DFT results

r²SCAN gives O5RhSr3 (Pnma, no. 62) a theoretical direct gap Eg^dir of 0.35 eV.
HSE06 gives Al2O5Si (Pnnm, no. 58) a theoretical direct gap Eg^dir of 6.85 eV. In the lab, it shows a band gap of 9.2 eV (andalusite, 300 K, normal-incidence specular reflectance).
HSE06 predicts that AuInZr (F-43m, no. 216) has a theoretical direct gap Eg^dir of 0.88 eV.
r²SCAN gives In2O5Si (Pnnm, no. 58) a theoretical direct gap Eg^dir of 2.89 eV.
HSE06 gives O4Sn3 (P42/mbc, no. 135) a theoretical direct gap Eg^dir of 2.46 eV and a theoretical band gap including spin-orbit coupling of 2.35 eV. Experiment gives O4Sn3 (phase not stated) an optical gap of 2.62 eV (hydrothermally grown microspheres).
HSE06 gives F2Li2O4PV (Pnma, no. 62) a theoretical direct gap Eg^dir of 3.45 eV, a density ρ of 3.14 g/cm^3 and a formation energy with respect to competing phases of 15 meV atom⁻¹.
r2SCAN+U gives Cr2SiO4 (I-42m) a theoretical direct gap Eg^dir of 2.39 eV.
HSE06 predicts that GeSe (Pm, no. 6) has a theoretical direct gap Eg^dir of 0.77 eV and a theoretical band gap including spin-orbit coupling of 0.51 eV. As measured, GeSe (Pnma) has a smallest direct gap of 1.15 eV (single crystal, room-temperature absorption). As measured, GeSe (orthorhombic, Pnma) has a band gap of 1.14 eV (single crystal).